Formula  Symmetry  Case  Method  Remark  Highest-frequency Γ mode without LO–TO splitting [cm^-1]  observed
Ga1 In2 P2 Sb1  Cm, #8  -  r2SCAN  without LO-TO splitting  346  -
H1 Ta1 Te2  R3m, #160  -  rVV10  without LO-TO splitting  849  -
PbTe (lead telluride)  P63/mmc, #194  uniaxial [11-20] strain of +1.6%  r2SCAN  without LO-TO splitting  107  unstrained PbTe (rock salt, Fm-3m): highest zone-centre phonon 18 cm⁻¹ (5 K, optical spectroscopy)
Hf1 N3 Ti1 V1  P3m1, #156  ε_biax = +0.8% in the (0001) plane  PBEsol  without LO-TO splitting  584  -